## Y3Fe5O12 (Ia-3d)
HSE06+D3 results
net moment: 0.25 μB per atom
experimental value: saturation moment per atom 0.25 μB (garnet, single crystal, 5.5 K, vibrating sample magnetometry)

## Cr3Si (Pm-3n)
vdW-DF2 results
net moment: 0.00 μB per atom

## CeRu2Si2 (I4/mmm)
revPBE+D3 results
remark: in its own antiferromagnetic order
net moment: 0.00 μB per atom

## hcp Dy (P63/mmc)
r²SCAN results
remark: 4f moments left out
net moment: 0.60 μB per atom
experimental value: saturation moment per atom 10.2 μB (extrapolated to 0 K)

## cubic iron germanide
B3LYP results
remark: in its own antiferromagnetic order
net moment: 0.00 μB per atom
experimental value: saturation moment per atom 0.5 μB (B20, bulk, field-saturated helimagnet)

## barium nickel fluoride (Cmc2_1, No. 36)
PBE+U results
remark: in its own antiferromagnetic order
net moment: 0.00 μB per atom

## CeRhIn5 (P4/mmm, No. 123)
r2SCAN+rVV10 results
remark: in its own antiferromagnetic order
net moment: 0.00 μB per atom

## europium oxysulfate (C2/c, No. 15)
RPBE results
net moment: 1.33 μB per atom